formula	space group	case	functional	remark	result	expt.
B₃NP₂ (100)	Imm2	6.0 Å thin film	PET-OMat-S (machine-learned potential)	-	surface energy 1.19 J/m²	-
BaSrHfZrO₆	Pmmm	-	PW91	-	volume 14.7 Å³ per atom	-
Si₄Ge₃C	P3m1	-	AM05	doubtful: it includes the strain energy of another functional's geometry	formation energy 0.28 eV per atom	-
AgTlSe	Pnma	As_Se center, substituted fraction x = 1/8	DFT-LDA	doubtful	net spin moment of the cell 0.121 μB; largest spin moment on one atom 0.037 μB	-
HfZrGe2O8	Pm	-	GGA-PBEsol	-	hole mass (harmonic mean over directions) 3.506 m_e; energy of mixing from HfGeO4 and ZrGeO4 in the Pmn21 structure 0.093 meV/atom	-
LaPtSb	F-43m	-	GGA-PBEsol	-	lattice constant a 6.765 Å; density 9.776 g/cm³; mean distance to the nearest neighbour 2.929 Å; mean distance from Sb to its 4 nearest neighbours 2.929 Å	-
rock-salt zinc(II) oxide	Fm3̄m	-	GGA-PBEsol	-	bulk modulus 187 GPa	bulk modulus 191 GPa (powder, 300 K, X-ray P-V-T Birch-Murnaghan fit)
Mg2ZnO3	C2/m	(001) surface, 17.0 Å film	rigid-ion Morse (force field)	-	surface energy 1.58 J/m²	-